{"compound": "InAl3SbAs3", "space_group": "P3m1", "system": "-3% biaxial strain in the (10-10) plane", "method": "N12", "volume [Å³ per atom]": 24.2}
{"compound": "Cu3Au-type PtCu3", "system": "+3% uniaxial strain along [110]", "method": "MEAM (force field)", "volume [Å³ per atom]": 12.8}
{"compound": "tetragonal Ag2 Ca3 Cu1", "space_group": "#123", "method": "PET-MAD-S 1.6 (machine-learned potential)", "volume [Å³ per atom]": 23.9}
{"compound": "trigonal K1 S2 Y1", "space_group": "#164", "method": "GGA-PBEsol", "volume [Å³ per atom]": 25.5, "measured": "K1 S2 Y1 (R-3m): volume = 25.54 Å³/atom (293 K, diffraction)"}
{"compound": "monoclinic Ag1 Ga1 S1 Se1", "space_group": "#12", "method": "DFT-LDA", "volume [Å³ per atom]": 21.5}
{"compound": "rhombohedral ordered Mg0.8Zn0.2Se0.4Te0.6", "space_group": "#160", "method": "HSE", "volume [Å³ per atom]": 29.9}
{"compound": "hexagonal B6 Mo2 Y1", "space_group": "#191", "method": "OFR2", "volume [Å³ per atom]": 9.6}
{"compound": "MgHgO2", "space_group": "R-3m", "system": "at 16 GPa", "method": "r²SCAN", "volume [Å³ per atom]": 11.8}
{"compound": "tetragonal TiSiO4 (titanium orthosilicate)", "space_group": "#119", "method": "rigid-ion Morse (force field)", "volume [Å³ per atom]": 10.2}
{"compound": "orthorhombic C1 Ta2 Zr1", "space_group": "#65", "system": "+2% biaxial strain in the (001) plane", "method": "DFT-LDA", "volume [Å³ per atom]": 16.1}
{"compound": "monoclinic Ag2 Ge1 Hg1 S3 Se1", "space_group": "#8", "method": "HSE", "volume [Å³ per atom]": 24.1}
{"compound": "Sc2S3", "space_group": "R-3", "system": "at 1 GPa", "method": "AM05", "volume [Å³ per atom]": 20.9}
{"compound": "tetragonal Ag1 V1 Zr1", "space_group": "#129", "system": "at 2.5 GPa", "method": "GGA-PBEsol", "volume [Å³ per atom]": 16.9}
{"compound": "orthorhombic In1 S1 Te1", "space_group": "#63", "system": "at 4.5 GPa", "method": "HISS", "volume [Å³ per atom]": 24.2}
{"compound": "orthorhombic HfO2 (hafnia)", "space_group": "#29", "system": "-2% uniaxial strain along [010]", "method": "GGA-PBEsol", "volume [Å³ per atom]": 10.8, "measured": "unstrained HfO2 (P21/c): volume = 11.53 Å³/atom (diffraction)"}
{"compound": "BaZnOS", "space_group": "Cmcm", "method": "AM05", "volume [Å³ per atom]": 19.3, "measured": "volume = 19.47 Å³/atom (240 K, diffraction)"}